First-principles data

K2CuCl3 (space group I4/mmm) by TASK → hole mass (harmonic mean over directions) 3.823 m_e
tetragonal Mn5Fe2Ni3 (space group P4/mmm) by optB88-vdW → density of states within about 0.2 eV of the Fermi level 1.006 states/eV per atom, spin polarisation near the Fermi level 12.99 %, largest spin moment on one atom 3.367 μB
monoclinic Rb2SnSeTe (space group P2_1/m) by PBEsol → formation energy -0.82 eV per atom
trigonal SnZn5Te6 (space group P3m1) by PBEsol → electron effective mass 0.62 electron masses
cubic TiRhCoTl (space group F-43m) by EV93 → density of states within about 0.2 eV of the Fermi level 0.430 states/eV per atom, mean Fermi velocity 3.710 10⁵ m/s, spin polarisation near the Fermi level 75.45 %, largest spin moment on one atom 1.168 μB
tetragonal LiAg2NbSe4 (space group P-42m) by r²SCAN → formation energy -0.73 eV per atom
orthorhombic TiRuSi (space group Pnma), -2% uniaxial strain along [010] by r²SCAN → volume 14.3 Å³ per atom; vs experimental value: unstrained TiRuSi (Ima2): volume 14.16 Å³/atom (diffraction)
monoclinic C2Cl3N (space group P2_1/c), at 1.5 GPa by rVV10 → theoretical smallest direct gap 3.937 eV